We ran DFT (r2SCAN) on the WRhPt (100) surface in No. 107 (6.9 Å film) and found that its mean density of states in a window of roughly ±0.2 eV centred on E_F is 0.856 states/eV per atom.
When a gold-on-magnesium substitution (Au_{Mg}) in B3 MgTe (1 in 27) is calculated with r²SCAN+D3(BJ), the computed largest E_g near the Fermi energy is 2.473 eV and the computed electronic gap between occupied and empty levels is 0.000 eV. In the lab, undoped MgTe (zincblende, F-43m) shows a band gap of 3.4 eV (direct, low temperature).
We ran DFT-PBEsol on the neutral aluminum vacancy (V_{Al}) in TiGaAl in No. 141 (24-atom cell, from the pure elements) and found that its formation energy E_f is 2.13 eV.
When the neutral titanium vacancy (V_{Ti}) (6-fold site) in Ti7Al6 in No. 166 (52-atom cell, Al-rich) is calculated with SevenNet-0 (machine-learned potential), the formation energy E_f is 0.08 eV.
We ran r²SCAN+rVV10 on the Ca2Nb2O7 (110) surface in No. 12 (16.4 Å film) and found that its valence band maximum below the vacuum level is 6.96 eV.
We ran DFT-PBEsol on a tungsten-on-tantalum substitution (W_{Ta}) (site 4 of 4) in Ta4Cr2C3 in No. 156 (1 in 16) and found that its ΔE_sub is 0.62 eV.
When the MgLaZn (10-10) surface in No. 189 (12.7 Å film) is calculated with r²SCAN+SOC, the vacuum work function is 2.75 eV.
When Nb3Rh in No. 225 is calculated with hybrid DFT (HSE06), the computed E_g is 0.00 eV. Experiment gives Nb3Rh (Pm-3n) a band gap of 0 eV (a metal, no gap).
We ran DFT (r2SCAN) on the Sr2AsCl (10-10) surface in No. 166 (7.7 Å film) and found that its surface energy per unit area is 0.79 J/m².
When the SrPtSb (11-20) surface in No. 187 (11.3 Å film) is calculated with hybrid DFT (HSE06) (remark: doubtful: it includes the strain energy of another functional's geometry), the surface energy per unit area is 0.89 J/m².
When the neutral molybdenum vacancy (V_{Mo}) (next to 8 Mo) in TiTa2Mo5 in No. 139 (32-atom cell) is calculated with DFT (r2SCAN), the average outward relaxation of the first-neighbor shell around the defect is -0.039 angstrom and the largest host-atom relaxation distance is 0.039 angstrom.
When the Sr3InO (11-20) surface in No. 194 (10.9 Å film) is calculated with DFT-PBEsol, the vacuum work function is 3.03 eV.
We ran hybrid DFT (HSE06) on a two-dimensional crystal of TiCl3 and found that its magnetic moment is 0.25 Bohr magnetons per atom.
When a neutral Te vacancy (site 3 of 4) in Hf3Zr2S6Te4 in P1 (30-atom cell) is calculated with optB88-vdW, the mean density of states in a window of roughly ±0.4 eV centred on E_F is 0.395 states/eV per atom.
When LaSc3Lu4S12 in No. 6 is calculated with DFT-PBEsol, the atomic volume is 21.3 Å³/atom.
We ran HSE06+D3 on a sheet of AuAsTe in Pca21 (1 layer) and found that its cleavage energy E_cl is 0.34 J/m².
We ran PET-OMat-S+D3(BJ) (machine-learned potential) on Cs3Ag3P2 in No. 166 and found that its bulk modulus K is 20 GPa.
We ran DFT-PBEsol on a cobalt-on-cadmium substitution (Co_{Cd}) in Ag2CdSiS4 in No. 31 (1 in 4) and found that its computed largest E_g near the Fermi energy is 0.303 eV and its computed electronic gap between occupied and empty levels is 0.303 eV. When undoped Ag2CdSiS4 (Pmn21) is measured, the band gap is 2.56 eV (powder, diffuse reflectance).
We ran r²SCAN+D3(BJ) on a two-dimensional crystal of ordered WS1.5Te0.5 in No. 10 (3 layers) and found that its cleavage energy E_cl is 0.49 J/m².
We ran rVV10 on a two-dimensional crystal of GeTe in No. 156 (1 layer) and found that its cleavage energy E_cl is 0.39 J/m².
When Ni substituting for Nb in Ba2LaNbO6 in C2/m (1 in 4) is calculated with RS-DDH, the computed largest E_g near the Fermi energy is 1.836 eV, the computed electronic gap between occupied and empty levels is 1.063 eV, the cell spin magnetic moment is 1 μB and the largest local magnetic moment (spin contribution) is 0.345 μB.
When the (001) surface of AuSn in Pnma (11.1 Å film) is calculated with DFT-PBEsol, the surface energy per unit area is 0.71 J/m².
We ran hybrid DFT (HSE06) on Ca2IrAuIn4 in Pm and found that its computed E_g is 0.00 eV.
When a neutral oxygen interstitial (O_{i}) in Ca3CuRhO6 in No. 15 (44-atom cell, from the pure elements) is calculated with DFT (r2SCAN) (remark: doubtful: it includes the strain energy of another functional's geometry), the formation energy E_f is 0.51 eV.